Benchmark for PrRu4P12 (Im-3)

### Lattice constant a
| source | value | notes |
|---|---|---|
| DFT (PBE) | 8.105 Å | calculated |
| B3LYP | 8.159 Å | calculated |
| PBE+D3 | 8.021 Å | calculated |
| PBE0 | 8.026 Å | calculated |
| r2SCAN+D3 | 8.041 Å | calculated |
| revTPSS | 8.039 Å | calculated |
| r2SCAN0 | 8.016 Å | calculated |
| HSE06+D3 | 7.937 Å | calculated |
| DFT-LDA | 7.986 Å | calculated |
| MS2 | 8.053 Å | calculated |
| r2SCAN meta-GGA | 8.076 Å | calculated |
| vdW-DF2 | 8.348 Å | calculated |
| DFT (PBEsol) | 8.009 Å | calculated |
| HSE06 hybrid DFT | 8.028 Å | calculated |
| experiment | 8.042 Å | filled skutterudite |
| experiment | 8.052 Å | filled skutterudite |
| experiment | 8.049 Å | skutterudite |
| experiment | 8.042 Å | filled skutterudite, 300 K, synchrotron diffraction |

### Bulk modulus
| source | value | notes |
|---|---|---|
| optB88-vdW | 157 GPa | calculated |
| BEEF-vdW | 156 GPa | calculated |
| HSE06+D3 | 202 GPa | calculated |
| r2SCAN meta-GGA | 174 GPa | calculated |
| PBE0 | 187 GPa | calculated |
| vdW-DF3-opt2 | 168 GPa | calculated |
| DFT-LDA | 186 GPa | calculated |
| DFT (PBE) | 164 GPa | calculated |
| HSE06 hybrid DFT | 186 GPa | calculated |
| revPBE | 158 GPa | calculated |
| rev-vdW-DF2 | 166 GPa | calculated |
| LAK | 157 GPa | calculated |
| revTPSS | 173 GPa | calculated |
| DFT (PBEsol) | 180 GPa | calculated |
| experiment | 207 GPa | filled skutterudite |